[PBEsol+D3(BJ)] InB7P6As2 (P3m1, No. 156), (0001) in-plane biaxial strain of +1.6%, no out-of-plane cell relaxation: D(E) averaged from about 0.4 eV below to about 0.4 eV above E_F = 0.120 states/eV per atom
[SevenNet-l3i5 (machine-learned potential)] PtFe (R-3m, No. 166): C44 = 63.20 GPa, Poisson's ratio (Hill) = 0.394, longitudinal sound velocity v_l (polycrystalline) = 4.242 km s⁻¹, polycrystalline shear wave velocity = 1.774 km s⁻¹, Debye temperature from elastic wave velocities = 246.0 K [experimental value: PtFe (L1_0, P4/mmm): Debye temperature = 340 K (correlated Debye model); PtFe (P4/mmm): Poisson's ratio = 0.31 (293 K, electromagnetic acoustic resonance)]
[SevenNet-0+D3(BJ) (machine-learned potential)] Mg2Hg3Zn2Te7 (R3m, No. 160) (remark: without LO-TO splitting): ω_max(Γ) = 266 cm-1
[DFT (PBEsol)] Pb2CdBeS4 (P3m1, No. 156): calculated E_g (direct) = 1.078 eV
[DFT (PBEsol)] Pt4Pd4Ga (I4/mmm, No. 139): D(E) averaged from about 0.2 eV below to about 0.2 eV above E_F = 1.002 states/eV per atom, G_VRH = 66.29 GPa, Young's modulus (Voigt–Reuss–Hill average) = 181.9 GPa, C11 = 334.1 GPa, C12 = 156.1 GPa, C13 = 213.2 GPa
[PBEsol+DMFT] HfNbCrN3 (C2/m, No. 12) (remark: not the ground state): largest persistent d-electron local moment in the paramagnet = 2.932 μ_B, largest instantaneous d-shell moment m_inst = 3.220 μ_B
[DFT (PBEsol)] LuIn2 (P6/mmm, No. 191): incompressibility = 68 GPa
[rev-vdW-DF2] LaRuZn4 (F-43m, No. 216): D(E) averaged from about 0.2 eV below to about 0.2 eV above E_F = 0.612 states/eV per atom
[r²SCAN+rVV10] Hf4Au4BiSb3 (Fmm2, No. 42): D(E) averaged from about 0.4 eV below to about 0.4 eV above E_F = 0.447 states/eV per atom
[DFT (r2SCAN)] Cd2Zn4S2TeSe3 (Cm, No. 8), +1% strain applied along the [001] axis: calculated E_g (direct) = 1.242 eV
[DFT (LDA)] PtVGeSi (P4mm, No. 99): volume = 14.1 A^3/atom
[DFT (LDA)] NiAs-type magnesium telluride: calculated E_g (direct) = 1.960 eV [experimental value: MgTe (F-43m): band gap = 3.6 eV]
[rSCAN] WAs2 (tungsten diarsenide) (Cmc21, No. 36), -1.5% strain along the [001] axis, no transverse cell relaxation: D(E) averaged from about 0.2 eV below to about 0.2 eV above E_F = 0.181 states/eV per atom
[HSE06+D3(BJ)] C6H14O5 (C2, No. 5), at a pressure of 4.5 GPa: lowest zone-center optical phonon frequency (negative if imaginary) = 76.35 cm-1
[hybrid DFT (HSE06)] Mn7CuO8 (P4/mmm, No. 123), fixed Mg7CuO8 cell: calculated band gap = 0.00 eV
[SCAN0] ramsdellite titanium dioxide, +2.4% strain along the [001] axis, no transverse cell relaxation: calculated E_g (direct) = 5.305 eV [experimental value: unstrained TiO2 (anatase, I41/amd): smallest direct gap = 3.5 eV]
[DFT (LDA)] ordered GaTe0.5Se0.5 (P-6m2, No. 187): E_f = -0.40 eV/atom
[r²SCAN+rVV10] ordered NbS1.5Te0.5, 2D sheet (remark: doubtful): work function = 5.95 eV
[DFT (r2SCAN)] MnCo2Al4 (R-3m, No. 166): D(E) averaged from about 0.2 eV below to about 0.2 eV above E_F = 0.365 states/eV per atom, electron spin polarization in an energy window around E_F = -27.07 %, maximum site-projected spin moment = 3.264 μ_B, atomic orbital magnetic moment (most magnetic element) = 0.013 μ_B
[r²SCAN+SOC] TaNb2MoC4 (P1, No. 1), P1 site ordering (remark: doubtful: the cells may differ in a second way, such as a distortion that only some of them made, so their differences needn't come from the stated change): D(E) averaged from about 0.4 eV below to about 0.4 eV above E_F = 0.284 states/eV per atom
[DFT (PBEsol)] Ag4Cd2SiGeS8 (Pm, No. 6), ε_biax = +1% in the (001) plane: CBM effective mass = 0.15 m_e
[optB88-vdW] UIn (P4/mmm) (remark: doubtful): maximum site-projected spin moment = 1.623 μ_B
[PET-MAD-S 1.6 (machine-learned potential)] Cs3H2F (Immm, No. 71) (remark: without LO-TO splitting): ω_max(Γ) = 607 cm-1
[hybrid DFT (HSE06)] Zr2W2N3 (C2/m, No. 12): calculated band gap = 0.00 eV
[EAM (force field)] Co2Ag2Ni (I4mm, No. 107): volume = 13.7 A^3/atom
[AM05] MgMnRh2 (R-3m): D(E) averaged from about 0.4 eV below to about 0.4 eV above E_F = 0.676 states/eV per atom, maximum site-projected spin moment = 3.373 μ_B
[DFT (r2SCAN)] Bi2S2Se (Pnnm, No. 58): hole effective mass (harmonic mean over directions) = 0.255 m_e
[DFT (r2SCAN)] Pd3Ni2GeSi4 (Amm2, No. 38): E_f = -0.24 eV/atom
[DFT (PBEsol)] Mn2PtPdNi2 (P4/mmm), at 2 GPa: net spin moment = 1.50 μ_B/atom
[v2-sregTM] Co3Pt2Fe3 (R-3m, No. 166): net spin moment = 1.88 μ_B/atom
[DFT (LDA)] InTlF6 (P3, No. 143) (remark: doubtful: it includes the strain energy of another functional's geometry): ΔE vs. R-3 order = 0.776 meV/atom
[hybrid DFT (HSE06)] HfTiCoSi2 (I-4m2, No. 119): calculated band gap = 0.00 eV